Simulation summary

cubic perovskite caesium lead chloride (ε$_{biax}$ = +1.6% in the (001) plane, all other strains zero) was studied in HSE06@PBE, where its theoretical minimum direct band gap equals 2.886 eV.
CdZrCSe in No. 156 was studied in HSE06, where its theoretical minimum direct band gap equals 1.752 eV.
Within GW (G0W0@PBE), SiGe in P3m1 (at 4 GPa) is found to have a theoretical minimum direct band gap of 1.177 eV.
Within PBE0@PBE, Cs$_2$HgO$_2$ in No. 139 ((001) in-plane biaxial strain of +1%) is found to have a theoretical minimum direct band gap of 4.348 eV.
Within HSE06, Ba$_2$LaTaO$_6$ in No. 12 is found to have a theoretical minimum direct band gap of 5.126 eV.
A two-dimensional (2D) nanosheet of As$_2$S$_3$ (arsenious sulfide) (ΔL/L$_0$ = +2% along the in-plane direction orthogonal to a shortest lattice vector, other dimensions clamped) was studied in PBEsol, where its theoretical minimum direct band gap equals 2.245 eV.
HfSiN2O in Cc was studied in HSE06@PBE, where its theoretical minimum direct band gap equals 5.001 eV.
ordered Ge$_{0.5}$Si$_{2.5}$N$_4$ in No. 6 ((001) in-plane biaxial strain of -2%) was studied in HSE06@PBE, where its theoretical minimum direct band gap equals 5.870 eV.
A sheet of HfZrSe4 (+0.8% biaxial strain in its plane) was studied in r2SCAN, where its theoretical minimum direct band gap equals 0.848 eV.
Measurements on KCl (Fm-3m) find a band gap of 8.5 eV (NaCl type). rock-salt KCl in Fm-3m was studied in HSE06@PBE, where its theoretical minimum direct band gap equals 6.478 eV.
Within HSEsol, ordered W$_{0.25}$Mo$_{0.75}$S$_2$ in No. 187 is found to have a theoretical minimum direct band gap of 2.055 eV.
Ag$_5$FBr$_4$ in No. 139 was studied in PBE, where its theoretical minimum direct band gap equals 1.137 eV.
Measurements on AgI (wurtzite, P63mc) find a band gap of 2.8 eV (300 K). Within HSE06, AgI in Fm-3m is found to have a theoretical minimum direct band gap of 3.697 eV.
A two-dimensional (2D) nanosheet of HfSSe (in-plane strain: +1%, biaxial) was studied in WC, where its theoretical minimum direct band gap equals 1.551 eV.
In experiments on GeO2 (rutile, P42/mnm), the band gap is 4.68 eV (10 K, optical absorption). GeO$_2$ (germanium(IV) oxide) in No. 56 was studied in HSE06@PBE, where its theoretical minimum direct band gap equals 5.199 eV.
Al$_3$As$_2$Sb in No. 119 was studied in LDA, where its theoretical minimum direct band gap equals 1.044 eV.
Within PBEsol0, BaSrZr$_2$O$_6$ in No. 25 (-1.5% [001] uniaxial strain) is found to have a theoretical minimum direct band gap of 5.773 eV.
LaYGa2O6 in I-42m was studied in r2SCAN, where its theoretical minimum direct band gap equals 4.183 eV.
Within HSE06@PBE, In$_4$TeSe$_2$S in No. 156 (-2.4% [1$\bar{1}$00] uniaxial strain) is found to have a theoretical minimum direct band gap of 0.667 eV.
ordered KCl$_{0.5}$Br$_{0.5}$ in No. 12 ([100], [010] shear strain component = +4.5%) was studied in HSE06, where its theoretical minimum direct band gap equals 5.830 eV.
ordered Ga$_{0.75}$Al$_{0.25}$P in No. 156 was studied in HSE06@PBE, where its theoretical minimum direct band gap equals 2.309 eV.
ordered InP$_{0.5}$As$_{0.5}$ in No. 115 ((100) in-plane biaxial strain of -2%) was studied in PBEsol, where its theoretical minimum direct band gap equals 0.196 eV.
MgCdSn$_2$O$_6$ in No. 146 ((10$\bar{1}$0) in-plane biaxial strain of +1.5%) was studied in PBE+D3(BJ), where its theoretical minimum direct band gap equals 1.801 eV.
Within GLLB-SC, SnWO5 in Pm (at 8 GPa) is found to have a theoretical minimum direct band gap of 2.343 eV.